Task: estimate the PET-OMat-S (machine-learned potential) result for RhPt5 (C2/m).
Answer: lowest optical phonon at the zone centre (negative if imaginary) 74.53 cm⁻¹

Task: estimate the GGA-PBEsol result for Ca2Sn3Al (Cm, No. 8) (with the lattice vectors of Ca2Ga3Al).
Answer: lowest optical phonon at the zone centre (negative if imaginary) 60.80 cm⁻¹

Q: What does DFT-LDA give for CaSn2 (P-3m1)?
A: The bulk modulus is 44 GPa.

Q: What does r2SCAN meta-GGA give for Sr2SnSiO6 (P21)?
A: The density is 4.514 g/cm³, the mean distance to the nearest neighbour is 1.896 Å, the lattice constant a is 4.175 Å, the lattice constant b is 12.97 Å, the lattice constant c is 5.680 Å and the β of the conventional cell is 90.46 °.

Q: What does r2SCAN meta-GGA give for Ba2IrZnO6 (Fm-3m, No. 225) (at a pressure of 3 GPa) (remark: not the ground state)?
A: The volume is 13 Å³ per atom.

Q: What does GGA-PBEsol give for CsRbAuP (P21/m)?
A: The elastic Debye temperature is 121.9 K.

Task: estimate the HSE06 hybrid DFT result for Ru2CoAl4 (R-3m, No. 166) (ε = +2% along [11-20], all other strain components zero).
Answer: computed band gap 0.0 eV

Q: What does SevenNet-l3i5 (machine-learned potential) give for NbPdSi (I4mm, No. 107) (remark: without LO-TO splitting)?
A: The highest zone-center phonon is 253 cm⁻¹.

Task: estimate the r2SCAN meta-GGA result for L12 TaRh3.
Answer: lattice constant a 3.864 Å, density 14.10 g/cm³ and mean distance to the nearest neighbour 2.732 Å
Experiment gives it a = 3.86 Å (diffraction).

Task: estimate the PET-OMAD-S (machine-learned potential) result for ordered Sn0.25Ge0.75 (R3m, No. 160).
Answer: volume 26 Å³ per atom

Task: estimate the GGA-PBEsol result for ZrCoNiSi2 (I-4m2, No. 119) (uniaxially strained by +1% along [001]).
Answer: volume 13 Å³ per atom

Task: estimate the HSE06 hybrid DFT result for Rb2KBr3 (P-3m1, No. 164).
Answer: computed band gap 5.4 eV

Q: What does SevenNet-0 (machine-learned potential) give for KMgCuS2 (P2/c, No. 13)?
A: The lowest optical phonon at the zone centre (negative if imaginary) is 21.50 cm⁻¹.

Task: estimate the GGA-PBEsol result for NaBiHf2O6 (R3, No. 146) (ε = +3% along [11-20], all other strain components zero).
Answer: lowest optical phonon at the zone centre (negative if imaginary) 87.93 cm⁻¹, mean electronic relative permittivity 5.033 and long-wavelength refractive index (mean over directions) 2.244

Q: What does r2SCAN meta-GGA give for Lu2Rh3Ge (R-3m)?
A: The volume is 17 Å³ per atom.

Q: What does HSE06 hybrid DFT give for FeNi4 (Immm, No. 71) (under biaxial strain of +1.5% in the (100) plane)?
A: The computed band gap is 0.0 eV.

Task: estimate the r2SCAN meta-GGA result for SrCa2Zn3 (P4/mmm, No. 123).
Answer: density of states within about 0.2 eV of the Fermi level 0.675 states/eV per atom, Drude plasma energy (mean over directions) 5.444 eV, Drude plasma energy (in the basal plane) 5.682 eV, Drude plasma energy (along c) 4.935 eV, resistivity times mean free path, ρλ (mean over directions) 12.00 10⁻¹⁶ Ω m² and resistivity times mean free path, ρλ (in the basal plane) 11.09 10⁻¹⁶ Ω m²

Task: estimate the GGA-PBEsol result for TaSi3CGe3 (R3m, No. 160) (remark: without LO-TO splitting).
Answer: highest zone-center phonon 625 cm⁻¹

Task: estimate the PBEsol+D3(BJ) result for CdZnSnSe4 (I-4, No. 82) (under biaxial strain of -1% in the (001) plane).
Answer: energy relative to the unstrained cell 0.809 meV/atom and mean in-plane stress, positive in tension -0.511 GPa

Q: What does MGGAC give for ordered Sr0.8Ba0.2O (I4/mmm, No. 139)?
A: The computed band gap is 2.8 eV.

Q: What does SCAN give for NaLaTi2O6 (C2/m)?
A: The hole mass (harmonic mean over directions) is 2.366 m_e.

Task: estimate the r2SCAN+SOC result for Hg3PtSn8 (Pm-3m).
Answer: volume 27 Å³ per atom

Task: estimate the PET-OMAD-S (machine-learned potential) result for Ca2CuO3 (Immm).
Answer: shear modulus (Hill average) 66.96 GPa, Young's modulus (Hill average) 169.1 GPa, Poisson's ratio (Hill average) 0.263, longitudinal speed of sound in a polycrystal 6.925 km/s, transverse speed of sound in a polycrystal 3.928 km/s and elastic Debye temperature 564.4 K
Experimentally, it has a Debye temperature of 521 K (single crystal, calorimetric, heat capacity).

Task: estimate the GGA-PBEsol result for ordered Mg0.8Zn0.2O (R-3m, No. 166).
Answer: formation energy -2.5 eV per atom